DFT results

According to HSE06@PBE, a freestanding sheet of monoclinic Mo$_{3}$SSe$_{3}$Te$_{2}$ in Cm, monoclinic (2 ML) has a calculated band gap of 1.56 eV.

According to HSE, Bi4AsTe4Br in C2/m (remark: doubtful: the step to a band edge, which was taken from another method's bands, may not hold here) has a calculated band gap of 0.00 eV.

According to PW91, a thin film exposing the (100) face of Cs$_{2}$NF (approximately 7 Å thick, indexed in the unit cell of the ordered structure) has a calculated band gap of 0.70 eV.

At the DFT-LDA level, tetragonal Ag$_{2}$AlGaSe$_{4}$ in I$\bar{4}$, tetragonal shows a calculated band gap of 0.53 eV.

At the PBE0@PBE level, SnSi3S4Se4 in P1 shows a calculated band gap of 3.35 eV.

According to HSE, monoclinic Cu$_{2}$InAlO$_{4}$ in C2/m, monoclinic has a calculated band gap of 2.19 eV.

According to PBE0@PBE, a freestanding sheet of trigonal MoSSe in P$\bar{3}$m1, trigonal (1L nanosheet) has a calculated band gap of 2.84 eV. When MoSSe (P3m1) is measured, the optical gap is 1.78 eV (film, 1 layer, 0 K, photoluminescence of the neutral exciton).

According to PBE+D3(BJ), a freestanding sheet of monoclinic Sn$_{3}$S$_{5}$Se in Cm, monoclinic (1L nanosheet) has a calculated band gap of 1.13 eV.